crystal; symmetry; functional; calculated band gap Eg [eV]; measured
Ga1 In3 P4; P-43m; HSE06; 1.64; In0.75Ga0.25P (P63mc): band gap = 1.6 eV (nanostructure, 10 K, photoluminescence assigned to band-to-band emission)